Computed values

crystal & symmetry & system & functional & remark & result & experiment \\
\hline
CaLiPb & I4/mmm & - & PET-OMAD-S (machine-learned potential) & - & shear modulus (Hill average) 13.99 GPa; Young's modulus (Hill average) 36.21 GPa; elastic constant C11 47.40 GPa; elastic constant C12 19.72 GPa; elastic constant C13 22.31 GPa; elastic constant C33 40.28 GPa & - \\
Hf₂ZrS₂Te₄ & C2/m & - & HSE06+D3(BJ) & doubtful: it includes the strain energy of another functional's geometry & formation energy -1.3 eV/atom & - \\
MgZn5S3Se3 & P3m1 & - & PET-MAD-S 1.6+D3(BJ) (machine-learned potential) & - & formation energy -1.1 eV/atom & - \\
ordered ZnSe₀.₅Te₀.₅ & I4̄2d & - & PBEsol+D3(BJ) & - & hole mass (harmonic mean over directions) 0.236 m_e & - \\
MgPt5 & Cmmm & - & HSE06 & - & density of states within about 0.2 eV of the Fermi level 0.511 states/eV per atom & - \\
CaLaRhPt & Amm2 & - & r²SCAN & - & formation energy -0.9 eV/atom & - \\
LaHCl₂ & P6₃/mmc & - & LDA & - & formation energy -2.0 eV/atom & - \\
ZnSnF₆ & R3̄ & +3% biaxial strain parallel to (0001) & r²SCAN & - & volume 14 Å³/atom & unstrained ZnSnF6 (R-3): volume = 13.55 Å³/atom (diffraction) \\